Simulation summary

Formula & Symmetry & Case & Theory & Result & observed \\
\hline
Mg$_{2}$S$_{3}$Sr & P$\bar{3}$m1 & at a temperature of 300 K & DFT-r2SCAN & lattice thermal conductivity 3.8 W/m-K; monoisotopic lattice thermal conductivity 3.8 W/m-K; κ$_{lat}$ (grain size 100 nm) 2.9 W/m-K; phonon thermal diffusivity D$_{ph}$ 2.0 mm²/s; heat capacity at constant volume (C$_{v}$) 1.85 MJ/(m³ K); C$_{v}$-weighted anharmonic phonon linewidth as % of frequency 2.4 & - \\
O$_{6}$ThTi$_{2}$ & C2/c & mobile holes (h⁺) & r²SCAN + SOC & Seebeck coefficient at 900 K and a carrier concentration of 1e+18 cm⁻³ 843 μV/K; Seebeck coefficient at 900 K and a carrier concentration of 1e+19 cm⁻³ 645 μV/K; Seebeck coefficient at 900 K and a carrier concentration of 1e+20 cm⁻³ 446 μV/K; Seebeck coefficient at 900 K and a carrier concentration of 1e+21 cm⁻³ 248 μV/K & - \\
AlO$_{4}$Ta & I4$_{1}$md & at a temperature of 300 K & DFT-r2SCAN & lattice thermal conductivity κ$_{L}$ in the a direction 11 W/m-K; κ$_{lat}$ (b axis) 11 W/m-K; lattice thermal conductivity along the c axis 10 W/m-K & AlO4Ta (C2/m): thermal conductivity = 3.9 W/(m K) (polycrystal, 94.5% dense, 298 K, laser flash with DSC heat capacity) \\
Cu$_{2}$S$_{3}$Si & Imm2 & - & DFT-r2SCAN & elastic stiffness C44 54.1 GPa; elastic stiffness C55 51.8 GPa; elastic stiffness C66 24.5 GPa & - \\
Ruddlesden-Popper HfO$_{4}$Sr$_{2}$ & - & - & DFT-r2SCAN & electronic contribution to the dielectric constant 3.80; phonon contribution to the static permittivity 62.5; index of refraction (n) 1.95; birefringence δ 0.022; optical reflectivity at photon energies below E$_{g}$ 0.103; optical polarizability 12.3 Å³ per formula unit & - \\
AsSbSnZn & R3m & - & r²SCAN+rVV10 & centroid of the phonon DOS 137 cm-1; θ$_{D}$ (from mean phonon frequency) 263 K; widest gap in the phonon density of states 0 cm-1; E$_{ZPE}$ 25.5 meV/atom; c$_{V}$(298 K) 0.251 J/(g K) & - \\
InLiO$_{8}$W$_{2}$ & C2/c & at a temperature of 600 K & DFT-r2SCAN & intragranular κ$_{lat}$ along the a axis (grain size 100 nm) 1.9 W/m-K; lattice thermal conductivity along the b axis within a single 100 nm grain 1.4 W/m-K; single-grain lattice thermal conductivity κ$_{l}$ (c axis, 100 nm grain) 2.5 W/m-K & - \\
HfIn$_{2}$MgO$_{6}$ & R3 & at a temperature of 600 K & DFT-r2SCAN & heat-carrier mean free path (median) 38 nm; median speed of heat-carrying phonons 3.1 km s⁻¹; median lifetime of the phonons responsible for heat conduction 9.6 ps & - \\